We ran DFT-LDA on a BiGaO₃(112̄0) slab in R3̄ (d_slab = 10.3 Å) (remark: doubtful: it includes the strain energy of another functional's geometry) and found that its surface energy is 0.8 J m⁻².

When Y₃Pt₂Si₃ in Cmcm is calculated with r²SCAN, the volume per atom is 20 Å^3/atom.

In experiments on MoSSe (Janus 1H monolayer, P3m1), the optical gap is 1.75 eV (monolayer, 77 K, photoluminescence). We ran rev-vdW-DF2 on As substituting for Se (As_Se) (site 1 of 3) in MoSSe in P3m1 (dopant: As, 8.33%) (remark: doubtful: the moment doesn't fit the electron count, so bands are partly filled on this k-mesh) and found that its theoretical largest Eg near the Fermi energy is 0.479 eV and its theoretical HOMO-LUMO energy gap ΔEHL is 0.000 eV.

We ran HISS on a chalcopyrite MgSnSb₂(1 1 0) slab (d_slab = 9.2 Å) and found that its theoretical Eg^dir is 1.354 eV.

When Bi substituting for Nb (Bi_Nb) in NbS in P3m1 (1-in-18 replacement) is calculated with GGA-PBEsol, the energy of substitution is 4.5 eV.

We ran r²SCAN on Hg substituting for Al (Hg_Al) in MgAl₂O₄ spinel (1-in-16 replacement) (remark: doubtful) and found that its energy of substitution is 10.1 eV.

When the (010) surface of Cu2CdGeSTe3 in Cm (12.7 Å film) is calculated with BEEF-vdW, the VBM depth below vacuum is 5.2 eV.

We ran PET-MAD-S 1.6 (machine-learned potential) on Cu2CdSiS4 in I-42m (remark: without LO-TO splitting) and found that its highest optical phonon frequency at Γ is 482 cm⁻¹.